Simulation summary

| Formula | Space group | System | experiment | Method | E_form [eV per atom] |
|---|---|---|---|---|---|
| PtIr7N16 | P1, No. 1 | - | - | r²SCAN | 0.35 |
| Ta4W2Mo3 | P-3m1, No. 164 | - | - | r²SCAN | -0.15 |
| α-ThSi2-type CaSi2 | - | no spin | CaSi2 (R-3m): formation enthalpy = -151 kJ/mol | r²SCAN | -0.41 |
| HfPd | Pm-3m | - | HfPd (Cmcm): formation enthalpy = -0.6986 eV/atom (high-temperature mixing calorimetry at 1400 K) | LDA | -0.63 |